DFT results

formula & space group & theory & volume per atom [Å³ per atom] & measured \\
\hline
strontium hydride bromide & P4/nmm, tetragonal & rev-vdW-DF2 & 21.4 & volume = 21.99 Å³/atom (diffraction) \\
O$_{6}$Rb$_{2}$SrTe$_{2}$ & P$\bar{3}$, trigonal & r2SCAN & 21.9 & - \\